When a 2D sheet of InS is calculated with LAK, the ionisation energy is 6.71 eV. When rutile-type SiO2 (1 1 0) (14.8 Å film) is calculated with WC, the ionisation energy is 7.89 eV. Measurements on SiO2 (amorphous) find an ionisation energy of 9.4 eV. We ran LDA on a 2D sheet of orthorhombic SnSe (Pnma) (4 layers) and found that its ionisation energy is 4.61 eV. Experimentally, SnSe (orthorhombic (GeS-type, Pnma)) has an ionisation energy of 4.92 eV ((100) face, XPS secondary cut-off). When rhombohedral In2GaAlN4 (11-20) (R3m) (8.3 Å film) is calculated with GGA-PBE, the ionisation energy is 5.14 eV. We ran GGA-PBE on the (11-20) surface of SnSi3 (R3m) (6.1 Å film, hydrogen-capped) and found that its ionisation energy is 4.84 eV. When a 2D sheet of trigonal ScGe2SbS5 (P3m1) (1 layer) is calculated with LDA (remark: doubtful), the ionisation energy is 6.64 eV. When Zr on the Hf site (Zr_{Hf}) (next to 5 S and 1 Se) in a sheet of Hf3S4Se2 (1 in 9) is calculated with HSE06@PBE, the ionisation energy is 6.29 eV. We ran vdW-DF-cx on the (110) surface of GeSiO4 (C2221) (10.2 Å film) (remark: doubtful: a label or description may not fit the structure that was computed) and found that its ionisation energy is 8.46 eV. We ran r2SCAN+rVV10 on a slab model of the (0001) surface of MgTiO3 (about 9 Å thick, with Sn for the outermost Mg) and found that its ionisation energy is 6.21 eV. We ran LDA on a 2D sheet of delta-GaSe (P63mc) (2 layers) and found that its ionisation energy is 5.47 eV. Measurements on GaSe (P-6m2) find an ionisation energy of 5.4 eV (ultraviolet photoemission in ultrahigh vacuum). When a 2D sheet of rhombohedral CdSnS2 (R3m) (1 layer) is calculated with revTPSS (remark: doubtful), the ionisation energy is 6.21 eV. When wolframite-type ScTaO4 (0 1 0) (5.7 Å film) is calculated with B3LYP, the ionisation energy is 8.45 eV. When rhombohedral Ga3Al2P2As3 (11-20) (R3m) (6.0 Å film) is calculated with GGA-PBE, the ionisation energy is 5.27 eV. When a 2D sheet of orthorhombic In2Te5 (Cmc21) (2 layers) is calculated with PBE+D3(BJ), the ionisation energy is 4.94 eV. When tetragonal SrCdGeTe4 (1 0 0) (P-42m) (4.2 Å film) is calculated with GGA-PBE, the ionisation energy is 5.26 eV. When tetragonal BaCdSbF (1 0 0) (P4/nmm) (7.0 Å film) is calculated with GGA-PBE, the ionisation energy is 3.24 eV.